First-principles data

Within DFT-PBE, NbP (I41md) (-2.4% biaxial strain in the (100) plane) is found to have a strain energy of 17.56 meV per atom and an avg. in-plane stress (+ = tension) of -7.525 GPa. Within PBE+D3(BJ), trigonal LiScS₂ (P3m1) ((0001) plane strained biaxially by +1.5%) is found to have an ε⊥ (normal to the (0001) plane) of -1.614 %. orthorhombic AgAlOSe (Pmm2) was studied in DFT (LDA) (remark: doubtful: it includes the strain energy of another functional's geometry), where its formation energy from the elements equals -0.84 eV/atom. layered LiCoO₂ (R3̄m) was studied in AM05, where its average volume per atom equals 7.9 Å³/atom. In the lab, LiCoO2 (R-3m) shows a volume of 8.06 Å³/atom (diffraction). Within DFT (LDA), Sr2TiSnO6 (C2/m) is found to have an average volume per atom of 12.3 Å³/atom. Within PBE+SOC, Pd (Fm-3m) is found to have an average volume per atom of 15.2 Å³/atom. Measurements on it find a volume of 14.75 Å³/atom (diffraction). A free-standing 2D crystal of InS (in the unit cell of InSe) was studied in HSE06@PBE, where its computed direct band gap equals 1.745 eV. cubic MnFePd₆ (Fm3̄m) (+3% biaxial strain in (001), no Poisson relaxation) was studied in DFT-PBEsol, where its DOS within ~0.2 eV of EF equals 0.783 states/eV per atom, its maximum atom-resolved spin moment equals 3.950 Bohr magnetons, its strain energy equals 29.75 meV per atom and its avg. in-plane stress (+ = tension) equals 10.38 GPa. Ge6SeTe5 (Cm) (+2% biaxial strain in the (001) plane, other dimensions held) was studied in DFT-r2SCAN, where its hole effective mass (harmonic mean over directions) equals 0.257 m_0, its strain energy equals 4.575 meV per atom and its avg. in-plane stress (+ = tension) equals 1.375 GPa. Within DFT-PBE, Hg4SSeTe2 (Pmm2) is found to have a length of lattice vector a of 4.123 Å, a unit-cell parameter b of 6.018 Å, a unit-cell parameter c of 8.414 Å, a ρ_calc of 9.295 g cm⁻³ and an avg. NN distance rNN of 2.857 Å. Within DFT-PBE, rhombohedral CrTaC₂ (R3̄m) is found to have a net magnetization of 0.45 μ_B/atom. orthorhombic PbSrHfSnO₆ (Pmmm) was studied in MACE-MPA-0 (machine-learned potential), where its lowest Γ-point phonon frequency excluding acoustic modes (imaginary reported as negative) equals -140.9 1/cm. rhombohedral PbSnSSe (R3m) (+6.75% shear, axes [11̄00] and [0001]) was studied in DFT-HSE06, where its computed direct band gap equals 0.416 eV. Within DFT-r2SCAN, trigonal AuCrSe₂ (P3̄m1) is found to have a net magnetization of 0.76 μ_B/atom. Within DFT-r2SCAN, monoclinic Cs₂Mn₂O₃ (P2₁/c) is found to have a maximum atom-resolved spin moment of 4.400 Bohr magnetons. Within LAK, trigonal LiInTe₂ (P3m1) is found to have a hole effective mass (harmonic mean over directions) of 0.525 m_0. Within vdW-DF, InB7N8 (Imm2) (remark: doubtful) is found to have a conduction-band effective mass of 1.31 m_0. monoclinic SiMo₄Ge₇ (Pm) ((001) plane strained biaxially by +1%) was studied in DFT-PBE, where its DOS within ~0.4 eV of EF equals 0.151 states/eV per atom, its strain energy equals 3.190 meV per atom and its avg. in-plane stress (+ = tension) equals 3.200 GPa. Within DFT-PBEsol, hexagonal ZnS (P6₃mc) ((112̄0) plane strained biaxially by -0.8%) is found to have a conduction-band effective mass of 0.17 m_0. In the lab, unstrained ZnS (hexagonal (C6v)) shows an electron mass of 0.28 m_e (single crystal). cubic CaCu₃Pt₄O₁₂ (Im3̄) was studied in DFT (LDA) (remark: doubtful: it includes the strain energy of another functional's geometry), where its formation energy from the elements equals -1.04 eV/atom. Within rev-vdW-DF2, trigonal W₂Mo₂Se₅Te₃ (P3m1) is found to have a computed energy gap of 0.16 eV. trigonal CdZnS₂ (P3m1) (+1% biaxial strain in (0001), no Poisson relaxation) was studied in DFT-PBEsol, where its avg. NN distance rNN equals 2.401 Å, its shortest S–X distance (X in the first shell) equals 2.325 Å and its distance from sulfur to the furthest atom in its first coordination sphere equals 2.528 Å. monoclinic Fe₅Pt₂Ni₃ (P2/m) (pressure: 12 GPa) was studied in DFT-PBEsol, where its length of lattice vector a equals 6.160 Å, its unit-cell parameter b equals 2.547 Å, its unit-cell parameter c equals 7.512 Å, its ρ_calc equals 12.37 g cm⁻³, its avg. NN distance rNN equals 2.442 Å and its shortest Fe–X distance (X in the first shell) equals 2.409 Å. Within PBE+D3(BJ), hexagonal VNbSe₄ (P6̄m2) ((0001) plane strained biaxially by +0.8%) is found to have an average volume per atom of 20.5 Å³/atom. Within DFT-r2SCAN, tetragonal MoO₂ (P4₂/mnm) (in the unit cell of PbO₂) is found to have a net magnetization of 0.67 μ_B/atom. Within DFT-PBE, monoclinic CuAg₂TeS₃I (Cm) is found to have a lowest Γ-point phonon frequency excluding acoustic modes (imaginary reported as negative) of 26.58 1/cm. hexagonal GaBNP (P6̄m2) ((0001) plane strained biaxially by +1.2%) was studied in PBE+D3(BJ), where its length of lattice vector a equals 3.237 Å, its unit-cell parameter c equals 6.713 Å, its ρ_calc equals 3.421 g cm⁻³, its avg. NN distance rNN equals 1.869 Å, its shortest P–X distance (X in the first shell) equals 1.869 Å and its distance from phosphorus to the furthest atom in its first coordination sphere equals 1.869 Å. rhombohedral Pd₂Co₃ (R3̄m) (+1.6% biaxial strain in (001), no Poisson relaxation) was studied in DFT-PBEsol, where its net magnetization equals 1.20 μ_B/atom. TaNbC2 (P-6m2) was studied in DFT-PBEsol, where its elastic stiffness coefficient c13 equals 186.4 GPa, its elastic stiffness coefficient c33 equals 616.3 GPa, its elastic stiffness coefficient c44 equals 99.48 GPa, its Poisson's ratio (Voigt–Reuss–Hill average) equals 0.296, its longitudinal sound velocity vl (polycrystalline) equals 6.867 km/s and its polycrystalline shear wave velocity equals 3.693 km/s. orthorhombic KInHf₂Se₆ (Amm2) was studied in DFT-r2SCAN, where its computed energy gap equals 0.00 eV. cubic SrTiO₃ (Pm3̄m) (+1.5% [111] uniaxial strain, lateral dimensions fixed) was studied in rigid-ion Morse (force field), where its lowest Γ-point phonon frequency excluding acoustic modes (imaginary reported as negative) equals 156.1 1/cm. Within MACE-MPA-0 (machine-learned potential), hexagonal Lu₃CuS₃Te₂ (P6̄2m) ((101̄0) plane strained biaxially by +3%) is found to have a strain energy of 5.437 meV per atom and an avg. in-plane stress (+ = tension) of 0.983 GPa.